Computed values

[hybrid DFT (HSE06)] Ti3C2N (Immm): density of states within about 0.4 eV of the Fermi level = 0.198 states/eV per atom
[PBEsol+SOC] Al2AgCo2 (C2/m): density of states within about 0.4 eV of the Fermi level = 0.814 states/eV per atom, largest spin moment on one atom = 1.285 μB, largest orbital moment on one atom, in size = 0.053 μB
[hybrid DFT (HSE06)] CaAg3Au2 (Imm2): density of states within about 0.4 eV of the Fermi level = 0.307 states/eV per atom, highest zone-centre vibration of the computed cell = 222.3 cm⁻¹, energy of mixing from CaAu5 and CaAg5 in the F-43m structure = -48.08 meV/atom
[DFT (r2SCAN)] C40 VSi2: density of states within about 0.4 eV of the Fermi level = 0.442 states/eV per atom, highest zone-centre vibration of the computed cell = 428.4 cm⁻¹
[AM05] Hf3Ti3MoW2Cu3 (Imm2): density of states within about 0.4 eV of the Fermi level = 0.753 states/eV per atom
[DFT (r2SCAN)] W2NbTaC2 (Pm): density of states within about 0.4 eV of the Fermi level = 0.375 states/eV per atom
[HSE12s] A15 Nb3Si: density of states within about 0.4 eV of the Fermi level = 0.938 states/eV per atom
[HISS] Ga4Mn (Im-3m), +2% (001) biaxial strain, out-of-plane dimension fixed: density of states within about 0.4 eV of the Fermi level = 0.291 states/eV per atom, largest spin moment on one atom = 3.523 μB, energy relative to the unstrained cell = 5.882 meV/atom, mean in-plane stress, positive in tension = 2.504 GPa; vs observed: unstrained Ga4Mn (cubic PtHg4 type, Im-3m): ordered moment 0.8 μB (for Mn, 1.5 K, neutron powder diffraction)
[r²SCAN+SOC] Ba2P (I4/mmm) (remark: doubtful): density of states within about 0.4 eV of the Fermi level = 0.464 states/eV per atom
[r²SCAN+D3(BJ)+SOC] Ga6N3PAs2 (P31m): density of states within about 0.4 eV of the Fermi level = 0.085 states/eV per atom
[DFT (LDA)] Ge2AsP (I4_1md): density of states within about 0.4 eV of the Fermi level = 0.247 states/eV per atom, energy of mixing from GeP and GeAs in the I4mm structure = 13.7 meV/atom, highest zone-centre vibration of the computed cell = 320.7 cm⁻¹
[HSE12s] NbTiHfSe6 (R3): density of states within about 0.4 eV of the Fermi level = 0.374 states/eV per atom
[LAK] Ti2W4CN5 (P3m1): density of states within about 0.4 eV of the Fermi level = 0.407 states/eV per atom
[HSEsol] ZnHf4Mg (P4/mmm): density of states within about 0.4 eV of the Fermi level = 0.518 states/eV per atom
[r²SCAN+D3(BJ)] W2Ti2S7Se (P3m1): density of states within about 0.4 eV of the Fermi level = 0.253 states/eV per atom
[r²SCAN+rVV10] InAlAg4Sc6 (I4/mmm), at the lattice parameters of Sc6Cu4AlIn: density of states within about 0.4 eV of the Fermi level = 0.687 states/eV per atom